Computed values

r2SCAN+U run on Sr3FeSbO7 in I4mm, #107 finished: atomic volume = 13.7 Å³/atom
PBEsol run on LuPaIr2 in P21/c, #14 finished: calculated density = 16.47 g cm⁻³, Fermi-level density of states = 0.79 per eV per atom
PBE run on TiNb3O6 in R-3, #148 finished: formation enthalpy = -2.55 eV/atom
r2SCAN run on LiPdF3 in R3c, #161 finished: total magnetic moment per atom = 0.00 μ_B/atom
r2SCAN run on Sm3Bi in I-4, #82 finished: atomic volume = 32.9 Å³/atom
r2SCAN+rVV10 run on CuScS2 in R-3m, #166 finished: atomic volume = 16.8 Å³/atom [experimental value: CuScS2 (P3m1): volume 18.40 Å³/atom (diffraction)]
r2SCAN+rVV10 run on monoclinic CuMnO2 finished: calculated density = 5.53 g cm⁻³, decomposition energy ΔE_d (compound minus competing phases) = 9 meV per atom, cohesion energy = 4.87 eV/atom [experimental value: density 5380 kg/m³ (crednerite)]
PBE run on La2I3 in R-3m finished: computed E_gap = 0.00 eV